orthorhombic Zn₅Ga₁₂O₂N₁₄ in No. 44, temperature: 300, grain: 100 by Boltzmann equation in r2SCAN → mean κ_lat at T = 300 K obtained by solving the phonon Boltzmann equation with r2SCAN force constants 35.34 W m⁻¹ K⁻¹, r2SCAN BTE phonon thermal conductivity κ_ph in the direction of poorest heat conduction at 300 K 8.22 W m⁻¹ K⁻¹, anisotropy factor κ_lat(max)/κ_lat(min) at T = 300 K from the BTE with the r2SCAN meta-GGA 6.06, average phonon broadening relative to mode frequency at 300 K from the BTE with the r2SCAN functional 0.41 %, Wigner coherence term as a fraction of the total lattice thermal conductivity at 300 K (r2SCAN, Boltzmann transport) 0.78 %, isotropically averaged lattice contribution to the thermal conductivity at 300 K for a crystallite size of 100 nm (Boltzmann equation, r2SCAN functional) 12.50 W m⁻¹ K⁻¹
tetragonal P₂O₅ (phosphorus(V) oxide) in No. 92, temperature: 300, grain: 20 by Boltzmann equation in r2SCAN → mean κ_lat at T = 300 K obtained by solving the phonon Boltzmann equation with r2SCAN force constants 14.61 W m⁻¹ K⁻¹, r2SCAN BTE phonon thermal conductivity κ_ph in the direction of poorest heat conduction at 300 K 8.70 W m⁻¹ K⁻¹, anisotropy factor κ_lat(max)/κ_lat(min) at T = 300 K from the BTE with the r2SCAN meta-GGA 3.04, average phonon broadening relative to mode frequency at 300 K from the BTE with the r2SCAN functional 0.85 %, Wigner coherence term as a fraction of the total lattice thermal conductivity at 300 K (r2SCAN, Boltzmann transport) 3.36 %, mean phonon thermal conductivity κ_ph at 300 K and 20 nm grain size calculated with the r2SCAN functional 5.8 W m⁻¹ K⁻¹
tetragonal Be₃SiP₂Se₂ in No. 115, temperature: 300, grain: 20 by Boltzmann equation in r2SCAN → mean κ_lat at T = 300 K obtained by solving the phonon Boltzmann equation with r2SCAN force constants 65.94 W m⁻¹ K⁻¹, r2SCAN BTE phonon thermal conductivity κ_ph in the direction of poorest heat conduction at 300 K 42.20 W m⁻¹ K⁻¹, anisotropy factor κ_lat(max)/κ_lat(min) at T = 300 K from the BTE with the r2SCAN meta-GGA 1.84, average phonon broadening relative to mode frequency at 300 K from the BTE with the r2SCAN functional 0.23 %, Wigner coherence term as a fraction of the total lattice thermal conductivity at 300 K (r2SCAN, Boltzmann transport) 0.12 %, mean phonon thermal conductivity κ_ph at 300 K and 20 nm grain size calculated with the r2SCAN functional 9.82 W m⁻¹ K⁻¹
orthorhombic Bi₂MgO₆ (magnesium bismuthate) in No. 60, temperature: 300, grain: 50 by Boltzmann equation in r2SCAN → mean κ_lat at T = 300 K obtained by solving the phonon Boltzmann equation with r2SCAN force constants 10.04 W m⁻¹ K⁻¹, r2SCAN BTE phonon thermal conductivity κ_ph in the direction of poorest heat conduction at 300 K 7.38 W m⁻¹ K⁻¹, anisotropy factor κ_lat(max)/κ_lat(min) at T = 300 K from the BTE with the r2SCAN meta-GGA 1.60, average phonon broadening relative to mode frequency at 300 K from the BTE with the r2SCAN functional 1.25 %, Wigner coherence term as a fraction of the total lattice thermal conductivity at 300 K (r2SCAN, Boltzmann transport) 3.56 %, mean phonon thermal conductivity κ_ph at 300 K and 50 nm grain size calculated with the r2SCAN functional 4.2 W m⁻¹ K⁻¹
orthorhombic NaAlBiSb₃ in No. 62, temperature: 300 by Boltzmann equation in r2SCAN+rVV10 → mean κ_lat at T = 300 K obtained by solving the phonon Boltzmann equation with r2SCAN force constants 0.82 W m⁻¹ K⁻¹, r2SCAN BTE phonon thermal conductivity κ_ph in the direction of poorest heat conduction at 300 K 0.46 W m⁻¹ K⁻¹, anisotropy factor κ_lat(max)/κ_lat(min) at T = 300 K from the BTE with the r2SCAN meta-GGA 3.26, average phonon broadening relative to mode frequency at 300 K from the BTE with the r2SCAN functional 3.64 %, Wigner coherence term as a fraction of the total lattice thermal conductivity at 300 K (r2SCAN, Boltzmann transport) 11.79 %
tetragonal CuFeSe₂ (copper iron diselenide) in No. 115, temperature: 300 by Boltzmann equation in r2SCAN (remark: without scattering by spins) → mean κ_lat at T = 300 K obtained by solving the phonon Boltzmann equation with r2SCAN force constants 8.35 W m⁻¹ K⁻¹, r2SCAN BTE phonon thermal conductivity κ_ph in the direction of poorest heat conduction at 300 K 7.59 W m⁻¹ K⁻¹, anisotropy factor κ_lat(max)/κ_lat(min) at T = 300 K from the BTE with the r2SCAN meta-GGA 1.15
HfAl4C4 in P63mc, temperature: 300 by Boltzmann equation in r2SCAN → mean κ_lat at T = 300 K obtained by solving the phonon Boltzmann equation with r2SCAN force constants 18.10 W m⁻¹ K⁻¹, κ_lat along the lowest-conductivity axis (T = 300 K, r²SCAN) 7.71 W m⁻¹ K⁻¹, κ_L,max/κ_L,min (r2SCAN, 300 K) 3, mode-averaged phonon linewidth normalized by frequency at 300 K with the r2SCAN meta-GGA 1.0 %, Wigner coherence term as a fraction of the total lattice thermal conductivity at 300 K (r2SCAN, Boltzmann transport) 1.17 %
rhombohedral CrZrV₂O₆ in No. 146, temperature: 300 by Boltzmann equation in r2SCAN (remark: without scattering by spins) → mean κ_lat at T = 300 K obtained by solving the phonon Boltzmann equation with r2SCAN force constants 15.69 W m⁻¹ K⁻¹, r2SCAN BTE phonon thermal conductivity κ_ph in the direction of poorest heat conduction at 300 K 15.56 W m⁻¹ K⁻¹, anisotropy factor κ_lat(max)/κ_lat(min) at T = 300 K from the BTE with the r2SCAN meta-GGA 1.02
tetragonal Mg₃Sb₂ (trimagnesium diantimonide) in No. 142, temperature: 300 by Boltzmann equation in r2SCAN → mean κ_lat at T = 300 K obtained by solving the phonon Boltzmann equation with r2SCAN force constants 2.76 W m⁻¹ K⁻¹, r2SCAN BTE phonon thermal conductivity κ_ph in the direction of poorest heat conduction at 300 K 2.48 W m⁻¹ K⁻¹, anisotropy factor κ_lat(max)/κ_lat(min) at T = 300 K from the BTE with the r2SCAN meta-GGA 1.17, mode-averaged phonon linewidth normalized by frequency at 300 K with the r2SCAN meta-GGA 1.6 %, proportion of the phonon thermal conductivity due to interband tunnelling at 300 K in r2SCAN 11 % [experiment: Mg3Sb2 (P-3m1): thermal conductivity 2.08 W/(m K) (295 K)]
tetragonal Be₂SiO₄ (beryllium orthosilicate) in No. 122, temperature: 300 by Boltzmann equation in r2SCAN → mean κ_lat at T = 300 K obtained by solving the phonon Boltzmann equation with r2SCAN force constants 85.20 W m⁻¹ K⁻¹, r2SCAN BTE phonon thermal conductivity κ_ph in the direction of poorest heat conduction at 300 K 84.32 W m⁻¹ K⁻¹, anisotropy factor κ_lat(max)/κ_lat(min) at T = 300 K from the BTE with the r2SCAN meta-GGA 1.02, average phonon broadening relative to mode frequency at 300 K from the BTE with the r2SCAN functional 0.31 %, Wigner coherence term as a fraction of the total lattice thermal conductivity at 300 K (r2SCAN, Boltzmann transport) 0.73 %
triclinic CuNb₃O₈ in No. 2, temperature: 300 by Boltzmann equation in r2SCAN → mean κ_lat at T = 300 K obtained by solving the phonon Boltzmann equation with r2SCAN force constants 4.59 W m⁻¹ K⁻¹, r2SCAN BTE phonon thermal conductivity κ_ph in the direction of poorest heat conduction at 300 K 1.69 W m⁻¹ K⁻¹, anisotropy factor κ_lat(max)/κ_lat(min) at T = 300 K from the BTE with the r2SCAN meta-GGA 3.85, average phonon broadening relative to mode frequency at 300 K from the BTE with the r2SCAN functional 3.27 %, Wigner coherence term as a fraction of the total lattice thermal conductivity at 300 K (r2SCAN, Boltzmann transport) 16.35 %
Hg4As3P5 in P1, temperature: 300 by Boltzmann equation in r2SCAN+rVV10 → mean κ_lat at T = 300 K obtained by solving the phonon Boltzmann equation with r2SCAN force constants 0.91 W m⁻¹ K⁻¹, average phonon broadening relative to mode frequency at 300 K from the BTE with the r2SCAN functional 2.67 %, Wigner coherence term as a fraction of the total lattice thermal conductivity at 300 K (r2SCAN, Boltzmann transport) 6.96 %
cubic ZrOS (zirconium oxide sulfide) in No. 198, temperature: 300 by Boltzmann equation in r2SCAN → mean κ_lat at T = 300 K obtained by solving the phonon Boltzmann equation with r2SCAN force constants 9.24 W m⁻¹ K⁻¹, κ_lat along the lowest-conductivity axis (T = 300 K, r²SCAN) 9.20 W m⁻¹ K⁻¹, anisotropy factor κ_lat(max)/κ_lat(min) at T = 300 K from the BTE with the r2SCAN meta-GGA 1.00, average phonon broadening relative to mode frequency at 300 K from the BTE with the r2SCAN functional 0.80 %, Wigner coherence term as a fraction of the total lattice thermal conductivity at 300 K (r2SCAN, Boltzmann transport) 2.00 %
InAs in R3m, temperature: 300, grain: 50 by Boltzmann equation in r2SCAN+rVV10 → mean κ_lat at T = 300 K obtained by solving the phonon Boltzmann equation with r2SCAN force constants 21.71 W m⁻¹ K⁻¹, r2SCAN BTE phonon thermal conductivity κ_ph in the direction of poorest heat conduction at 300 K 21.35 W m⁻¹ K⁻¹, anisotropy factor κ_lat(max)/κ_lat(min) at T = 300 K from the BTE with the r2SCAN meta-GGA 1.05, average phonon broadening relative to mode frequency at 300 K from the BTE with the r2SCAN functional 1.01 %, Wigner coherence term as a fraction of the total lattice thermal conductivity at 300 K (r2SCAN, Boltzmann transport) 0.96 %, direction-averaged lattice thermal conductivity κ_L for 50 nm grains at 300 K from dispersion-corrected r2SCAN 4.9 W m⁻¹ K⁻¹ [experiment: InAs (cubic, F-43m): thermal conductivity 0.27 W/(cm K) (300 K)]
cubic MgBe₃Se₄ in No. 215, temperature: 300 by Boltzmann equation in r2SCAN → mean κ_lat at T = 300 K obtained by solving the phonon Boltzmann equation with r2SCAN force constants 28.86 W m⁻¹ K⁻¹, κ_lat along the lowest-conductivity axis (T = 300 K, r²SCAN) 28.9 W m⁻¹ K⁻¹, anisotropy factor κ_lat(max)/κ_lat(min) at T = 300 K from the BTE with the r2SCAN meta-GGA 1.00, average phonon broadening relative to mode frequency at 300 K from the BTE with the r2SCAN functional 0.67 %, Wigner coherence term as a fraction of the total lattice thermal conductivity at 300 K (r2SCAN, Boltzmann transport) 0.70 %
rhombohedral TlHg₃Cd₃GeAs₃Se₁₂ in No. 146, temperature: 300 by Boltzmann equation in r2SCAN+rVV10 → mean κ_lat at T = 300 K obtained by solving the phonon Boltzmann equation with r2SCAN force constants 0.19 W m⁻¹ K⁻¹, r2SCAN BTE phonon thermal conductivity κ_ph in the direction of poorest heat conduction at 300 K 0.18 W m⁻¹ K⁻¹, anisotropy factor κ_lat(max)/κ_lat(min) at T = 300 K from the BTE with the r2SCAN meta-GGA 1.18, mean fractional phonon linewidth ⟨Γ/ω⟩ at T = 300 K from vdW-corrected r²SCAN 7.1 %, proportion of κ_lat due to interband phonon tunnelling at 300 K (r2SCAN with vdW interactions) 73 %
triclinic Al₄O₃(AsO₄)₂ in No. 2, temperature: 300 by Boltzmann equation in r2SCAN+D4 → mean κ_lat at T = 300 K obtained by solving the phonon Boltzmann equation with r2SCAN force constants 5.71 W m⁻¹ K⁻¹, minimum over directions of the lattice thermal conductivity (LTC) at 300 K using r²SCAN with a dispersion correction 2.54 W m⁻¹ K⁻¹, anisotropy factor κ_lat(max)/κ_lat(min) at T = 300 K from the BTE with the r2SCAN meta-GGA 3.11, mean fractional phonon linewidth ⟨Γ/ω⟩ at T = 300 K from vdW-corrected r²SCAN 1.9 %, Wigner coherence term as a fraction of the total lattice thermal conductivity at 300 K (r2SCAN, Boltzmann transport) 7.28 %
monoclinic Tl₂AgAl₃Si₃O₁₂ in No. 9, temperature: 300 by Boltzmann equation in r2SCAN → mean κ_lat at T = 300 K obtained by solving the phonon Boltzmann equation with r2SCAN force constants 1.08 W m⁻¹ K⁻¹, r2SCAN BTE phonon thermal conductivity κ_ph in the direction of poorest heat conduction at 300 K 1.01 W m⁻¹ K⁻¹, anisotropy factor κ_lat(max)/κ_lat(min) at T = 300 K from the BTE with the r2SCAN meta-GGA 1.13, mode-averaged phonon linewidth normalized by frequency at 300 K with the r2SCAN meta-GGA 3.5 %, Wigner coherence term as a fraction of the total lattice thermal conductivity at 300 K (r2SCAN, Boltzmann transport) 44.49 %
pyrochlore yttrium digermanate, temperature: 300 by Boltzmann equation in r2SCAN → mean κ_lat at T = 300 K obtained by solving the phonon Boltzmann equation with r2SCAN force constants 7.64 W m⁻¹ K⁻¹, r2SCAN BTE phonon thermal conductivity κ_ph in the direction of poorest heat conduction at 300 K 7.64 W m⁻¹ K⁻¹, anisotropy factor κ_lat(max)/κ_lat(min) at T = 300 K from the BTE with the r2SCAN meta-GGA 1.00, average phonon broadening relative to mode frequency at 300 K from the BTE with the r2SCAN functional 2.31 %, Wigner coherence term as a fraction of the total lattice thermal conductivity at 300 K (r2SCAN, Boltzmann transport) 7.69 %
zinc-blende ZnS in F-43m, temperature: 300 by Boltzmann equation in r2SCAN → mean κ_lat at T = 300 K obtained by solving the phonon Boltzmann equation with r2SCAN force constants 35.99 W m⁻¹ K⁻¹, κ_lat along the lowest-conductivity axis (T = 300 K, r²SCAN) 36.0 W m⁻¹ K⁻¹, anisotropy factor κ_lat(max)/κ_lat(min) at T = 300 K from the BTE with the r2SCAN meta-GGA 1.00, average phonon broadening relative to mode frequency at 300 K from the BTE with the r2SCAN functional 1.79 %, Wigner coherence term as a fraction of the total lattice thermal conductivity at 300 K (r2SCAN, Boltzmann transport) 1.08 % [experiment: thermal conductivity 27 W/(m K) (300 K)]
monoclinic AgGa₂Si₂As₅ in No. 5, temperature: 300, grain: 50 by Boltzmann equation in r2SCAN → mean κ_lat at T = 300 K obtained by solving the phonon Boltzmann equation with r2SCAN force constants 8.31 W m⁻¹ K⁻¹, r2SCAN BTE phonon thermal conductivity κ_ph in the direction of poorest heat conduction at 300 K 8.23 W m⁻¹ K⁻¹, anisotropy factor κ_lat(max)/κ_lat(min) at T = 300 K from the BTE with the r2SCAN meta-GGA 1.02, average phonon broadening relative to mode frequency at 300 K from the BTE with the r2SCAN functional 0.77 %, Wigner coherence term as a fraction of the total lattice thermal conductivity at 300 K (r2SCAN, Boltzmann transport) 0.99 %, mean phonon thermal conductivity κ_ph at 300 K and 50 nm grain size calculated with the r2SCAN functional 2.5 W m⁻¹ K⁻¹
4H-carborundum, temperature: 300 by Boltzmann equation in r2SCAN → mean κ_lat at T = 300 K obtained by solving the phonon Boltzmann equation with r2SCAN force constants 395.66 W m⁻¹ K⁻¹, κ_lat along the lowest-conductivity axis (T = 300 K, r²SCAN) 335 W m⁻¹ K⁻¹, anisotropy factor κ_lat(max)/κ_lat(min) at T = 300 K from the BTE with the r2SCAN meta-GGA 1.27, average phonon broadening relative to mode frequency at 300 K from the BTE with the r2SCAN functional 0.13 %, Wigner coherence term as a fraction of the total lattice thermal conductivity at 300 K (r2SCAN, Boltzmann transport) 0.09 % [experiment: thermal conductivity 4.9 W/(cm K) (4H, very high purity, lightly n-type)]
CuAuGaAlTe4 in I-4, temperature: 300 by Boltzmann equation in r2SCAN → mean κ_lat at T = 300 K obtained by solving the phonon Boltzmann equation with r2SCAN force constants 1.40 W m⁻¹ K⁻¹, r2SCAN BTE phonon thermal conductivity κ_ph in the direction of poorest heat conduction at 300 K 1.18 W m⁻¹ K⁻¹, anisotropy factor κ_lat(max)/κ_lat(min) at T = 300 K from the BTE with the r2SCAN meta-GGA 1.28, average phonon broadening relative to mode frequency at 300 K from the BTE with the r2SCAN functional 3.79 %, Wigner coherence term as a fraction of the total lattice thermal conductivity at 300 K (r2SCAN, Boltzmann transport) 6.66 %
HfGeO4 in I41/a, temperature: 300 by Boltzmann equation in r2SCAN → mean κ_lat at T = 300 K obtained by solving the phonon Boltzmann equation with r2SCAN force constants 12.34 W m⁻¹ K⁻¹, κ_lat along the lowest-conductivity axis (T = 300 K, r²SCAN) 9.60 W m⁻¹ K⁻¹, anisotropy factor κ_lat(max)/κ_lat(min) at T = 300 K from the BTE with the r2SCAN meta-GGA 1.43, average phonon broadening relative to mode frequency at 300 K from the BTE with the r2SCAN functional 1.09 %, Wigner coherence term as a fraction of the total lattice thermal conductivity at 300 K (r2SCAN, Boltzmann transport) 3.01 %